Simulation summary

Within LAK, the ordered Sn0.5Si0.5O2(010) surface (Cmmm) (t_film = 12.9 Å) is found to have a computed smallest valence-to-conduction band gap at the same k-point of 2.309 eV.
A neutral tin vacancy defect (VSn) in PbSnSTe (R3m) (28 atoms per supercell, pure elements as reference) was studied in LDA (remark: doubtful: it includes the strain energy of another functional's geometry), where its formation enthalpy equals 1.75 eV.
The neutral hafnium self-interstitial (Hf_i) in zinc-blende hafnium carbide (32-atom supercell, Hf-rich conditions) was studied in r²SCAN (remark: doubtful), where its formation enthalpy equals 3.40 eV.
A neutral silicon vacancy defect (VSi) (site 8 of 10) in SnGeSi10 (Cm) (36 atoms per supercell, pure elements as reference) was studied in GGA-PBEsol (remark: doubtful), where its formation enthalpy equals 3.32 eV.
Within GGA-PBEsol, the silica(100) surface (P2_1) (t_film = 4.4 Å) is found to have an ionisation energy of 8.36 eV. In the lab, SiO2 (amorphous) shows an ionisation energy of 9.4 eV.
Within r2SCAN+D3(BJ), the (100) surface of In2S2Se (C2) (14.8 Å film) (remark: doubtful: it includes the strain energy of another functional's geometry) is found to have a surface energy per unit area of 0.52 J m⁻².
Antimony replacing tungsten (SbW) in WMoS3Te (P3m1) (site fraction 1/4) was studied in r2SCAN+rVV10 (remark: doubtful: it includes the strain energy of another functional's geometry), where its energy of substitution equals 4.52 eV.
Within r²SCAN, a neutral magnesium vacancy defect (VMg) in C15 MgZn2 (24-site supercell) is found to have a density of states within about 0.4 eV of the Fermi energy of 0.256 states/eV per atom.
A neutral silicon-on-germanium antisite defect (SiGe) (site 11 of 11) in Ge11Si (P1) (24-site supercell) was studied in GFN1-xTB (tight binding), where its computed highest occupied to lowest unoccupied eigenvalue gap equals 0.052 eV.
Within r²SCAN, the TiWCP(11-20) surface (R3m) (t_film = 7.8 Å) is found to have a density of states within about 0.2 eV of the Fermi energy of 0.485 states/eV per atom.
A neutral Zn vacancy (site 1 of 2) in BeZn3O4 (I-42m) (32-atom cell, from the pure elements) was studied in GGA-PBE (remark: doubtful: it includes the strain energy of another functional's geometry), where its formation enthalpy equals 5.05 eV.
the B2 iron monoaluminide(110) surface (t_film = 8.0 Å) was studied in LDA (remark: doubtful: it includes the strain energy of another functional's geometry), where its surface energy per unit area equals 2.54 J m⁻².
A sheet of TaSnSe4 (P2/m) (1 layer) was studied in optB88-vdW, where its cleavage energy equals 0.37 J m⁻².
Within r²SCAN, Hf2CSi (Pmc2_1) is found to have a mean atomic volume of 14.1 A^3/atom.
Within GGA-PBE, zinc-blende gallium antimonide is found to have a vL (polycrystal) of 3.972 km s⁻¹, a transverse elastic wave velocity in the polycrystal of 2.333 km s⁻¹ and a Debye temperature ΘD from the average sound velocity of 247.7 K. As measured, it has a longitudinal speed of sound of 4.3 km/s, a transverse speed of sound of 2.52 km/s and a Debye temperature of 274 K (zincblende, 200 K, calorimetric).
Silicon replacing phosphorus (SiP) in zinc-blende boron phosphide (site fraction 1/27) was studied in B3LYP, where its computed max. energy gap near EF equals 1.996 eV and its computed highest occupied to lowest unoccupied eigenvalue gap equals 0.000 eV. In experiments on undoped BP (F-43m), the band gap is 2.0 eV (298 K).
YSc2N3 (Immm) was studied in GGA-PBEsol, where its mean atomic volume equals 12.2 A^3/atom.
Within GGA-PBEsol, CrB-type calcium monosilicide is found to have a mean atomic volume of 23.1 A^3/atom. In the lab, it shows a volume of 24.22 Å³/atom (diffraction).
TaMoS2Se2 (Pm) was studied in rev-vdW-DF2 (remark: doubtful: it includes the strain energy of another functional's geometry), where its enthalpy of formation equals -0.91 eV atom⁻¹.
An atomically thin sheet of Bi2ScIn3Sb2Te12 was studied in GGA-PBE, where its ΔE_mix vs. isostructural 2D BiIn2SbTe6 and 2D BiSc2SbTe6 equals 2.269 meV per atom.
the cubic cadmium telluride(110) surface (t_film = 11.7 Å) was studied in HSE06, where its computed band gap equals 1.98 eV. In the lab, bulk CdTe (zinc blende, F-43m) shows a band gap of 1.5 eV.
Within PET-MAD-S 1.6 (machine-learned potential), Si2CGe (P-4m2) is found to have an enthalpy of formation of 0.22 eV atom⁻¹.
Within GGA-PBEsol, gallium replacing germanium (GaGe) (site 2 of 2) in PtPdGeSi (Pm) (25% Ga substitution) is found to have a density of states within about 0.4 eV of the Fermi energy of 0.251 states/eV per atom.
ilmenite sodium niobate was studied in r2SCAN+D3(BJ), where its mean atomic volume equals 12.6 A^3/atom. When it is measured, the volume is 12.83 Å³/atom (diffraction).